[PBEsol] Rb2PoBr6 (space group Fm-3m), (111) surface, 18.7 Å film: electron affinity = 4.0 eV
[OFR2] Sr2Pd4InAs3 (space group C222), point defect La_Sr, 1 out of 6: density of states within about 0.4 eV of the Fermi level = 0.539 states/eV per atom
[PET-OMat-S (machine-learned potential)] (001) Ir2Ni surface (space group I4/mmm), 10.8 Å thick film: surface energy = 2.9 J/m2
[LDA] Pt4Au3 (space group R-3m) (remark: doubtful: it includes the strain energy of another functional's geometry): formation energy = 0.1 eV/atom
[HSE12] AlGaPSb (space group Pm): calculated band gap = 1.0 eV
[PBEsol] MgZnSSe (space group P6_3mc): volume = 23 Å³/atom
[rVV10] Ti2Mo2S7Te (space group P3m1), neutral point defect Te_S (site 6 of 7), 36-atom simulation cell, with respect to the elemental phases: formation energy = 1.2 eV
[PBEsol] Ac4Se2TeSH4 (space group C2/m): volume = 22 Å³/atom
[r²SCAN+D3(BJ)] SnZrBr6 (space group C2/m), 2D form, N = 2 layers: electron affinity = 4.4 eV
[r²SCAN+rVV10] CoPtNiAl3 (space group P4/mmm): density of states within about 0.4 eV of the Fermi level = 0.413 states/eV per atom
[AM05] Rh2CoAl4 (space group P4/mmm), neutral Ar interstitial, 28-atom cell: density of states within about 0.4 eV of the Fermi level = 0.385 states/eV per atom
[PBEsol] GdBi2O4Cl (space group P4/mmm), under -3% of biaxial strain in the (001) plane: lattice constant a = 3.751 Å, lattice constant c = 9.084 Å; vs experiment: unstrained GdBi2O4Cl (P4/mmm): a = 3.876, c = 8.922 Å (diffraction)
[PET-MAD-S 1.6 (machine-learned potential)] CaMg2CdTe3Se (space group Immm): volume = 27 Å³/atom
[OFR2] Sb8Te3 (space group C2/m): density of states within about 0.4 eV of the Fermi level = 0.187 states/eV per atom
[PBEsol] Mn3Si (space group Pmmn), (001) surface, 8.5 Å film (remark: doubtful): density of states within about 0.2 eV of the Fermi level = 0.979 states/eV per atom, spin polarisation near the Fermi level = 7.91 %, largest spin moment on one atom = 2.513 μB
[HSE06] Pb3S2I2, (110) thin film, ≈12-Å-thick layer with the outermost Pb substituted by Sn, indices in the ordered crystal's lattice basis: electron affinity = 3.5 eV
[HSE06] (100) LaRhAsO surface (space group P4/nmm), 6.1 Å thick film (remark: doubtful: it includes the strain energy of another functional's geometry): surface energy = 1.0 J/m2
[LDA] Sn3SiSe6O2 (space group C222): density of states within about 0.4 eV of the Fermi level = 0.318 states/eV per atom
[HSE06] InGa4Al2As7 (space group R3m), point defect Sn_Al (site 2 of 2), 1 out of 8: calculated gap between filled and empty levels = 0.000 eV
[PBEsol] ScIr2NiB (space group P4/mmm): density of states within about 0.4 eV of the Fermi level = 0.312 states/eV per atom
[HSE06] Ca2RhAgN (space group P4/mmm), neutral point defect Ag_Rh, supercell of 30 atoms: density of states within about 0.4 eV of the Fermi level = 0.307 states/eV per atom
[MACE-MPA-0+D3(BJ) (machine-learned potential)] Ca3MgO12 (space group C2): shear modulus (Hill average) = 36.36 GPa, Young's modulus (Hill average) = 96.67 GPa, highest zone-centre vibration of the computed cell = 877.6 cm⁻¹, energy of mixing from CaO3 and MgO3 in the Aea2 structure = 0.828 meV/atom, Poisson's ratio (Hill average) = 0.329, longitudinal speed of sound in a polycrystal = 6.896 km/s
[B3LYP] chalcopyrite AgGaS2, point defect Mo_Ga, 1 out of 10: calculated widest gap near the Fermi level = 1.226 eV, calculated gap between filled and empty levels = 1.226 eV, net spin moment of the cell = 1 μB, largest spin moment on one atom = 0.669 μB; vs experiment: undoped AgGaS2 (I-42d): band gap 2.7 eV (77 K, photoluminescence excitation)
[r2SCAN] (110) In3Te surface (space group P4/mmm), 11.1 Å thick film: mean distance to the nearest neighbour = 3.265 Å, distance between the film's outermost nuclei = 8.829 Å, shortest distance between two atoms = 3.221 Å
[PBEsol] V5Cr4 (space group I4/mmm) (remark: without LO-TO splitting): highest zone-center phonon frequency = 314 cm-1
[HSE06] (110) TaRuCoZn surface (space group F-43m), 16.9 Å thick film: calculated band gap = 0.0 eV
[r2SCAN] Li3PSSe3 (space group Cm) (remark: doubtful): mean electron effective mass = 1.10 m_e
[r2SCAN] Nb2Mo4IrAl (space group Pm), neutral point defect V_Nb (site 1 of 2), 32-atom simulation cell, with respect to the elemental phases: formation energy = 3.2 eV
[rMS-RPBEl] Zr (space group Fm-3m): density of states within about 0.4 eV of the Fermi level = 1.456 states/eV per atom
[PBEsol] ZrMn2B2 (space group I4/mmm), (100) surface, 11.8 Å film: work function = 4.4 eV
[r2SCAN] Sc2Pd2Ag (space group P4/mbm), neutral point defect V_Sc, supercell of 30 atoms: mean outward shift of the defect site's first shell of neighbours = -0.217 Å, largest shift of a host atom = 0.295 Å
[r²SCAN+D3(BJ)] HfTi2Te6 (space group P-31m), sheet, 1 layer (remark: doubtful): density of states within about 0.2 eV of the Fermi level = 0.437 states/eV per atom